First-principles data

| Formula | Space group | Case | Functional | Remark | Result | observed |
|---|---|---|---|---|---|---|
| m-gallium(II) telluride | - | Hg$_{Ga}$ (site 1 of 3), 16.7% Hg | DFT (LDA) | - | calculated largest energy gap near the Fermi level 0.594 eV; calculated energy separation between the highest filled and lowest empty states 0.000 eV | undoped GaTe (monoclinic, C2/m): band gap 1.7 eV |
| CdZnSi2As4 | I-4 | Au substituting for Zn, 1 in 8 | r2SCAN0 | - | calculated largest energy gap near the Fermi level 1.242 eV; largest atomic spin magnetic moment 0.158 μ_B | - |
| Ga4B3P7 | Cm | - | DD-PBE0 | - | calculated largest energy gap near the Fermi level 1.200 eV; calculated energy separation between the highest filled and lowest empty states 1.200 eV | - |
| orthorhombic HHgOF | P2$_{1}$2$_{1}$2$_{1}$ | Cd$_{Hg}$, 1 in 8 | r2SCAN+rVV10 | - | calculated largest energy gap near the Fermi level 1.531 eV; calculated energy separation between the highest filled and lowest empty states 1.531 eV | - |
| HgZn5S6 | P3m1 | - | HISS | - | calculated largest energy gap near the Fermi level 2.498 eV; calculated energy separation between the highest filled and lowest empty states 2.498 eV | - |
| monoclinic Ga$_{7}$P$_{2}$As$_{2}$Sb$_{3}$ | Cm | - | evGW0@r2SCAN | - | calculated largest energy gap near the Fermi level 0.838 eV; calculated energy separation between the highest filled and lowest empty states 0.838 eV | - |
| tetragonal lanthanum vanadate | - | W$_{V}$, 12.5% W | DFT-r2SCAN | - | calculated largest energy gap near the Fermi level 3.428 eV; calculated energy separation between the highest filled and lowest empty states 0.000 eV | LaVO4 (P21/c): optical gap 3.4 eV (roughly, from a Tauc plot that assumes an indirect gap, at room temperature, by diffuse reflectance, on a polycrystal) |
| Cd3S2Te | Fdd2 | - | RS-DDH | - | calculated largest energy gap near the Fermi level 1.781 eV; calculated energy separation between the highest filled and lowest empty states 1.781 eV | - |
| rhombohedral bismuth(III) selenide | R$\bar{3}$m | Sc$_{Bi}$, 25% Sc | MGGAC | - | calculated largest energy gap near the Fermi level 1.399 eV; calculated energy separation between the highest filled and lowest empty states 1.399 eV | undoped Bi2Se3 (tetradymite, R-3m): band gap 0.27 eV (298 K) |
| monoclinic Rb$_{2}$ThSnS$_{4}$ | P2/m | - | DD-PBE0 | - | calculated largest energy gap near the Fermi level 2.318 eV; calculated energy separation between the highest filled and lowest empty states 2.318 eV | - |
| tetragonal Rb$_{2}$GeCl$_{4}$Br$_{2}$ | I4/mmm | V$_{Ge}^{0}$, 36-atom cell | DFT-HSE06 | - | calculated largest energy gap near the Fermi level 2.132 eV; calculated energy separation between the highest filled and lowest empty states 2.132 eV; net μ$_{spin}$ per cell 4 μ_B; largest atomic spin magnetic moment 0.751 μ_B | - |
| CaPb2O2Cl2 | - | sheet | r2SCAN+rVV10 | - | calculated largest energy gap near the Fermi level 3.589 eV; calculated energy separation between the highest filled and lowest empty states 3.589 eV | - |
| GaAsS3Se | P1 | neutral Se-on-S antisite (site 2 of 3), 36-atom cell | DFT-HSE06 | - | calculated largest energy gap near the Fermi level 2.409 eV; calculated energy separation between the highest filled and lowest empty states 2.409 eV | - |
| monoclinic In$_{2}$Al$_{4}$As$_{3}$Sb$_{3}$ | Cm | Ga$_{Al}$ (site 1 of 4), 12.5% Ga | DFT-r2SCAN | - | calculated largest energy gap near the Fermi level 0.697 eV; calculated energy separation between the highest filled and lowest empty states 0.697 eV | - |
| MgMn2P2O8F2 | P-1 | - | rMS-RPBEl | - | calculated largest energy gap near the Fermi level 0.963 eV; calculated energy separation between the highest filled and lowest empty states 0.963 eV | - |
| rhombohedral Zn$_{7}$S$_{6}$Se | R3m | V$_{Zn}^{0}$ (site 2 of 7), 42-atom cell | DD-RSH-CAM | doubtful: the moment doesn't fit the electron count, so bands are partly filled on this k-mesh | calculated largest energy gap near the Fermi level 2.560 eV; calculated energy separation between the highest filled and lowest empty states 0.000 eV; net μ$_{spin}$ per cell 1 μ_B; largest atomic spin magnetic moment 0.368 μ_B | - |
| HfSn2Pt2S10 | P3m1 | - | DD-r2SCANH | - | calculated largest energy gap near the Fermi level 1.070 eV; calculated energy separation between the highest filled and lowest empty states 1.070 eV | - |
| tetragonal Sr$_{2}$H$_{2}$BrI | P4mm | I$_{Br}^{0}$, 24-atom cell | DFT (LDA) | - | calculated largest energy gap near the Fermi level 3.055 eV; calculated energy separation between the highest filled and lowest empty states 3.055 eV | - |
| trigonal Mg$_{3}$Cd$_{3}$S$_{2}$Se$_{4}$ | P3m1 | As$_{S}$ (next to 4 Mg), 1 in 8 | DD-r2SCANH | doubtful | calculated largest energy gap near the Fermi level 1.661 eV | - |
| Li2BaSiTe4 | I-42m | neutral Li-on-Si antisite, 32-atom cell | DFT-HSE06 | doubtful: the moment doesn't fit the electron count, so bands are partly filled on this k-mesh | calculated largest energy gap near the Fermi level 1.343 eV; calculated energy separation between the highest filled and lowest empty states 0.000 eV; net μ$_{spin}$ per cell 2.75 μ_B; largest atomic spin magnetic moment 0.310 μ_B | - |
| triclinic Sc$_{2}$BiSbTe$_{6}$ | P1 | - | r2SCAN0 | - | calculated largest energy gap near the Fermi level 1.930 eV; calculated energy separation between the highest filled and lowest empty states 1.930 eV | - |
| monoclinic Pb$_{4}$SnS$_{5}$ | C2/m | S$_{i}^{0}$, 30-atom cell | vdW-DF3-opt1 | - | calculated largest energy gap near the Fermi level 0.563 eV; calculated energy separation between the highest filled and lowest empty states 0.563 eV | undoped Pb0.8Sn0.2S (alloy, Pnma): band gap 1.22 eV (295 K, diffuse reflectance) |
| orthorhombic In$_{2}$Al$_{3}$P$_{2}$As$_{3}$ | Imm2 | Al$_{P}^{0}$ (next to 4 Al), 30-atom cell | DFT-HSE06 | - | calculated largest energy gap near the Fermi level 0.862 eV; calculated energy separation between the highest filled and lowest empty states 0.000 eV | - |
| hexagonal Bi$_{2}$Si$_{3}$O$_{9}$ | P6$_{3}$/m | Y$_{Bi}$, 1 in 4 | DFT-HSE06 | - | calculated largest energy gap near the Fermi level 5.253 eV; calculated energy separation between the highest filled and lowest empty states 5.253 eV | - |
| rhombohedral Ca$_{4}$MgSe$_{5}$ | R$\bar{3}$m | V$_{Ca}^{0}$ (site 1 of 2), 30-atom cell | r2SCAN+D3(BJ) | - | calculated largest energy gap near the Fermi level 2.674 eV; calculated energy separation between the highest filled and lowest empty states 0.000 eV | - |
| K2ScBiTe4 | P2/m | - | DFT (LDA) | - | calculated largest energy gap near the Fermi level 1.405 eV; calculated energy separation between the highest filled and lowest empty states 1.405 eV | - |
| monoclinic bismuth disulfide | C2/m | I$_{S}$ (site 4 of 4), 1 in 24 | r2SCAN+D3(BJ) | - | calculated largest energy gap near the Fermi level 0.717 eV; calculated energy separation between the highest filled and lowest empty states 0.717 eV | undoped BiS2 (C2/m): optical gap 1.1 eV (at an unstated temperature, by UV-Vis-NIR spectroscopy) |
| hexagonal Bi$_{2}$Ge$_{3}$O$_{9}$ | P6$_{3}$/m | H$_{O}$ (next to 1 Ge), 1 in 18 | r2SCAN+D3(BJ) | - | calculated largest energy gap near the Fermi level 2.397 eV; calculated energy separation between the highest filled and lowest empty states 0.770 eV | - |
| Sb$_{4}$STe$_{5}$ | - | S$_{Sb}^{0}$ (site 3 of 4) in a sheet, 20-atom cell | DFT-HSE06 | - | calculated largest energy gap near the Fermi level 0.887 eV; calculated energy separation between the highest filled and lowest empty states 0.000 eV | - |
| tetragonal Zn$_{3}$SSe$_{2}$ | I$\bar{4}$m2 | As$_{Se}$, 1 in 10 | r2SCAN50 | doubtful | calculated largest energy gap near the Fermi level 3.012 eV | - |
| tetragonal Li$_{2}$BeSiTe$_{4}$ | I$\bar{4}$ | - | BEEF-vdW | - | calculated largest energy gap near the Fermi level 1.498 eV; calculated energy separation between the highest filled and lowest empty states 1.498 eV | - |
| Ruddlesden-Popper K$_{3}$Zn$_{2}$F$_{7}$ | - | - | DFT-HSE06 | - | calculated largest energy gap near the Fermi level 6.540 eV; calculated energy separation between the highest filled and lowest empty states 6.540 eV | - |